cubic KCoF3: calculated and measured properties

Bulk modulus. Calculations give 63.9 GPa with PET-OMat, Reuss's bound at 300 K, on a structure that the potential relaxed and DFT didn't, 78 GPa with AM05, 101 GPa with LDA, 75.2 GPa with PBEsol, Reuss's bound at 300 K, on the crystal relaxed again in that, 76.9 GPa with r2SCAN+U, Reuss's bound at 300 K, 68.7 GPa with PBE+U and 82.3 GPa with r2SCAN+U. In the lab it is 78.67 GPa (cubic perovskite, 298 K, adiabatic, from single-crystal elastic constants, ultrasonic pulse), 76.49 GPa (perovskite, 298 K, isothermal, ultrasonic pulse) and 79 GPa (from the measured elastic constants of Rousseau et al. 1974).

Longitudinal speed of sound. Calculations give 5.93 km/s with r2SCAN+U. Experiment gives 5.786 km/s (cubic perovskite, 298 K, isotropic Hill average of measured single-crystal elastic constants, ultrasonic pulse) and 5.752 km/s (cubic perovskite, 298 K, isotropic Hill average of measured single-crystal elastic constants, ultrasonic pulse).

Shear modulus. Calculations give 33.2 GPa with PBE+U, 40 GPa with LDA, 33.5 GPa with AM05 and 39.5 GPa with r2SCAN+U. In the lab it is 36.92 GPa (cubic perovskite, 298 K, Hill average of measured single-crystal elastic constants, ultrasonic pulse).